## CaFe$_{2}$PAs in P3m1, no. 156, at 4 GPa
DFT-PBE results
volume: 16.7 Å³/atom

## trigonal YLuAl2O6 in P-3m1, No. 164, +1% biaxial strain parallel to (10-10)
DFT-r2SCAN results
volume: 11.7 Å³/atom

## Cd (elemental cadmium) in Im-3m, no. 229
PW91 results
volume: 23.2 Å³/atom
experimental value: Cd (P63/mmc): volume 21.59 Å³/atom (diffraction)

## AlBN$_{2}$ in Cm, no. 8, -1.6% biaxial strain in the (100) plane
PET-MAD-S 1.6 (machine-learned potential) results
volume: 8.7 Å³/atom

## Sc$_{2}$GaAl$_{3}$N$_{6}$ in Cm, no. 8, -1% uniaxial strain along [100]
MACE-MPA-0 (machine-learned potential) results
volume: 9.8 Å³/atom

## B2 TiRu, +1.2% biaxial strain in the (111) plane
MACE-MPA-0 (machine-learned potential) results
volume: 14.7 Å³/atom
experimental value: unstrained TiRu (Pm-3m): volume 14.47 Å³/atom (diffraction)

## Rb$_{2}$Cr$_{2}$O$_{7}$ (rubidium bichromate) in C2/c, no. 15, -1.5% uniaxial strain along [010]
PET-OMat-S (machine-learned potential) results
volume: 19.1 Å³/atom
experimental value: unstrained Rb2Cr2O7 (C2/c): volume 17.69 Å³/atom (diffraction)

## CoNiAl2 in Pmm2, +0.5% uniaxial strain along [001]
DFT-PBE results
volume: 12.4 Å³/atom

## GaAlBN$_{3}$ in P3m1, no. 156, at 12 GPa
PET-MAD-S 1.6 (machine-learned potential) results
volume: 8.8 Å³/atom

## WMoO6 in Cmmm, at 15 GPa
DFT-PBEsol results
volume: 13.9 Å³/atom

## ordered Sn$_{0.5}$Ge$_{0.5}$O$_{2}$ in Cmmm, no. 65, +3% biaxial strain in the (010) plane
CHGNet 0.3.0 (machine-learned potential) results
volume: 11.7 Å³/atom

## orthorhombic TiPd martensite, +4.5% uniaxial strain along [010]
DFT-PBE results
volume: 16.0 Å³/atom
experimental value: unstrained TiPd (Pm-3m): volume 16.08 Å³/atom (diffraction)

## vacancy-ordered double perovskite cesium chlorostannate
DFT-r2SCAN results
volume: 32.0 Å³/atom
experimental value: volume 30.77 Å³/atom (diffraction)

## O3-NaCoO2 in R-3m, at 10 GPa
DFT-PBE results
volume: 9.1 Å³/atom

## Dy$_{8}$CoGa$_{3}$ in P6$_{3}$mc, no. 186
DFT-PBE results
volume: 25.1 Å³/atom

## Ag$_{2}$S (disilver sulfide) in Cmcm, no. 63, -0.8% biaxial strain in the (001) plane
DFT-PBEsol results
volume: 19.3 Å³/atom
experimental value: unstrained Ag2S (P21/c): volume 18.90 Å³/atom (diffraction)

## SnSbF in P-6m2, no. 187, at 4 GPa
DFT (LDA) results
volume: 18.8 Å³/atom

## ordered Ba0.5Sr0.5HfO3 in Cmmm
DFT-r2SCAN results
volume: 14.2 Å³/atom

## Na$_{2}$LiCo$_{3}$O$_{6}$ in C2/m, no. 12, +1.5% biaxial strain in the (001) plane
DFT-PBE results
volume: 9.4 Å³/atom

## B1 terbium monoarsenide, -1.5% biaxial strain in the (001) plane
SevenNet-0 (machine-learned potential) results
volume: 24.5 Å³/atom
experimental value: unstrained TbAs (Fm-3m): volume 24.69 Å³/atom (diffraction)

## NiAgAl$_{2}$ in R3m, no. 160, +1.5% biaxial strain in the (0001) plane
EAM (force field) results
remark: doubtful: it relaxed to a cell whose proportions differ from the given one's by over 8%
volume: 15.7 Å³/atom

## Sn$_{2}$Ge$_{2}$Se$_{3}$Te in P4/mmm, no. 123
DFT-r2SCAN results
volume: 26.0 Å³/atom

## ordered NiAs$_{0.5}$Sb$_{0.5}$ in P-6m2, no. 187, at 2 GPa
optB88-vdW results
volume: 16.3 Å³/atom

## wurtzite gallium mononitride in P6$_{3}$mc, no. 186, +2% biaxial strain in the (0001) plane
PET-OMAD-S (machine-learned potential) results
volume: 11.7 Å³/atom
experimental value: unstrained GaN (P63mc): volume 11.52 Å³/atom (diffraction)